DFT results

When hexagonal PuLaOF₅ [P-6m2] is calculated with DFT (r2SCAN) (remark: the magnetic order is undecided), the maximum local magnetic moment is 3.67 μ_B, the saturation magnetisation μ_0M_s is 0.46 T and the energy change from FM to the most stable non-FM ordering is 0.0 meV per magnetic atom.
When cubic Cu₃Sc₃Sb₄ [I-43d] is calculated with r2SCAN+rVV10, the net spin moment is 0.00 Bohr magnetons per atom.
When YHf2O5F [Pc] is calculated with DFT (r2SCAN), the density is 8.54 g/cm^3, the decomposition energy ΔEd (compound minus competing phases) is 52 meV atom⁻¹ and the cohesive energy of the solid is 7.43 eV atom⁻¹.
When P2H9Cl7 [P1] is calculated with r2SCAN+D4, the formation energy is -0.50 eV atom⁻¹.
We ran DFT-PBE on trigonal Li₇NS₂ [P-3m1] and found that its G is 22 GPa and its modulus of elasticity in tension is 56 GPa.
We ran DFT (r2SCAN) on NbCoP [P63/mmc] and found that its incompressibility is 228 GPa.
We ran r2SCAN+rVV10 on orthorhombic ZrScBr₄F₂ [Cmmm] and found that its mean atomic volume is 24.9 A^3/atom.
We ran DFT (r2SCAN) on cubic ZnCo₈Fe₁₄Zr₆ [F-43m] and found that its density is 7.75 g/cm^3, its decomposition energy ΔEd (compound minus competing phases) is 81 meV atom⁻¹, its cohesive energy of the solid is 4.93 eV atom⁻¹ and its electronic DOS g(EF) is 0.93 per eV per atom.
We ran DFT (r2SCAN) on cubic Cu₃Li₅S₄ [P-43m] and found that its net spin moment is 0.00 Bohr magnetons per atom.
When orthorhombic AlYb₂Si₂ [Immm] is calculated with DFT (r2SCAN), the G is 55.8 GPa and the modulus of elasticity in tension is 134 GPa.
When hexagonal CdLiGe [P-6m2] is calculated with DFT (r2SCAN), the computed VBM–CBM gap is 0.00 eV.
When MoF4 [Im-3m] is calculated with r2SCAN+U, the density is 5.22 g/cm^3.
We ran DFT (r2SCAN) on cubic NiMn₃C [Pm-3m] and found that its density is 6.63 g/cm^3, its cohesive energy of the solid is 4.42 eV atom⁻¹ and its electronic DOS g(EF) is 0.489 per eV per atom.
We ran DFT (r2SCAN) on monoclinic IrRhO₄ [P2₁/c] and found that its density is 9.47 g/cm^3, its cohesive energy of the solid is 4.96 eV atom⁻¹ and its electronic DOS g(EF) is 0.528 per eV per atom.
When trigonal Zn₂Mg₄Sr₃N₆ [P-3m1] is calculated with DFT (r2SCAN), the net spin moment is 0.00 Bohr magnetons per atom.
We ran DFT (r2SCAN) on anti-CdI2-type ditantalum carbide and found that its mean atomic volume is 13.8 A^3/atom. Experimentally, Ta2C (P-3m1) has a volume of 13.77 Å³/atom (293 K, diffraction).
We ran DFT (r2SCAN) on rhombohedral PtFe₄ [R-3m] and found that its maximum local magnetic moment is 3.05 μ_B, its saturation magnetisation μ_0M_s is 2.22 T, its magnitude of the spin polarisation P at the Fermi energy is 46 % and its energy change from FM to the most stable non-FM ordering is 108 meV per magnetic atom.
We ran DFT (r2SCAN) on orthorhombic MoNaO₃ [Pnma] and found that its mean atomic volume is 11.3 A^3/atom.
When rhombohedral CaLiI₃ [R3c] is calculated with r2SCAN+rVV10, the mean atomic volume is 35.0 A^3/atom.
We ran DFT (r2SCAN) on orthorhombic Ni₃AsP₂ [Cmc2₁] (spin-restricted) and found that its formation energy is -0.38 eV atom⁻¹.
When monoclinic HfAgCsTe₃ [P2₁/m] is calculated with r2SCAN+rVV10, the formation energy is -0.93 eV atom⁻¹.
When Li2Co2(PO4)(P2O7) [P1] is calculated with r2SCAN+U, the net spin moment is 0.00 Bohr magnetons per atom.
We ran DFT (r2SCAN) on AlVMoO7 [Pnma] (remark: the magnetic order is undecided) and found that its net spin moment is 0.00 Bohr magnetons per atom.
We ran DFT (r2SCAN) on orthorhombic Cd₂PdCa [Cmcm] and found that its formation energy is -0.53 eV atom⁻¹.
When rhombohedral Sc₄Tm₃S₈ [R-3m] is calculated with DFT-PBE, the incompressibility is 86 GPa.
When D019 Co₃Mo [P6₃/mmc] is calculated with DFT (r2SCAN), the mean atomic volume is 11.5 A^3/atom. Experiment gives it a volume of 11.69 Å³/atom (diffraction).
We ran DFT (r2SCAN) on rhombohedral LuDyS₃ [R3] and found that its decomposition energy ΔEd (compound minus competing phases) is 22 meV atom⁻¹.
When tetragonal CuYAs₂ [P4/nmm] is calculated with DFT (r2SCAN), the incompressibility is 95 GPa.
We ran r2SCAN+D4 on tetragonal lutetium oxide bromide (LuOBr) [P4/nmm] and found that its mean atomic volume is 19.8 A^3/atom. When it is measured, the volume is 19.73 Å³/atom (293 K, diffraction).
We ran PET-MAD on monoclinic SnNa₄O₃ [Cc] (temperature: 1200) and found that its average linear CTE (300–1200 K, MD with a universal MLIP) is 29.7 ppm/K and its α_max − α_min among the a, b and c axes (300 K to 1200 K, uMLIP-MD) is 13.9 ppm/K.
We ran r2SCANh on tetragonal AlZnNa₃S₄ [I4₁cd] and found that its computed VBM–CBM gap is 4.03 eV.
We ran r2SCAN+rVV10 on orthorhombic Al₂CsF₇ [Cmcm] and found that its G is 37 GPa and its modulus of elasticity in tension is 89 GPa.